Compound, Space group, Case, Functional, Remark, Average volume per atom [Å³ per atom], measured
Pb₄CdS₃Se₂, R3m, under biaxial strain of -0.75% in the (112̄0) plane, SevenNet-l3i5 (machine-learned potential), -, 26.7, -
Y3ZnGa2, I4/mmm, -3% biaxial strain in the (001) plane, r2SCAN, -, 22.1, -
Mg₄MnSe₄Te, I4̄, -, HSE06, -, 27.6, -
Ti₃GeN₂, P6₃/mmc, -, PBEsol, -, 11.4, -
BaCa3O4, Pm-3m, -, SCAN+rVV10, -, 16.0, -
Pd₂CuSn, Pmmm, -, PBEsol, -, 15.1, -
CTe₂, P6₃/mmc, -, rVV10, -, 22.1, -
AgCd₂GaO₄, Fmm2, -, MACE-MPA-0 (machine-learned potential), -, 15.6, -
Sc₂BiSbO₆, R3, -, r2SCAN, -, 14.5, -
CaCoNiGe₂, I4̄m2, -, PBEsol, -, 15.9, -
WTiSSe₃, C2/m, -, r2SCAN+D3(BJ), -, 20.6, -
murdochite-type Mg₆MnO₈, -, uniaxial strain ε = +0.5% along [001], BEEF-vdW, -, 10.2, -
PAt₃, R3̄, under biaxial strain of +1.5% in the (0001) plane, PET-MAD-S 1.6+D3(BJ) (machine-learned potential), doubtful: it relaxed to a cell whose proportions differ from the given one's by over 8%, 43.3, -
RuAsSe, P2₁, -, PBEsol, -, 17.4, -
BaAg₂SnSe₄, I4̄2m, -, PET-MAD-S 1.6 (machine-learned potential), -, 28.4, "BaAg2SnSe4 (I222): volume = 27.81 Å³/atom (298 K, diffraction)"
ordered Si₀.₅Ge₀.₅, P3m1, -, GFN1-xTB (tight binding), -, 23.2, -
Sn₂PtS₄Se₂, C2/m, -, rVV10, -, 23.3, -
LaIr2AsSi, I4mm, -, AM05, -, 17.5, -
VPt₇, Fm3̄m, at p = 8 GPa, optPBE-vdW, -, 15.1, -
AlSe, I4/mmm, -, LDA, -, 19.3, -
Mg2Zr4CN, P-3m1, -, PBEsol, -, 18.2, -
Mg3VIr4, R-3m, -, PBEsol, -, 14.2, -
Br, Cmce, -, LDA, -, 27.5, "volume = 32.99 Å³/atom (170 K, diffraction)"
Sb₆SeTe₈, P3m1, -, rev-vdW-DF2, -, 32.0, -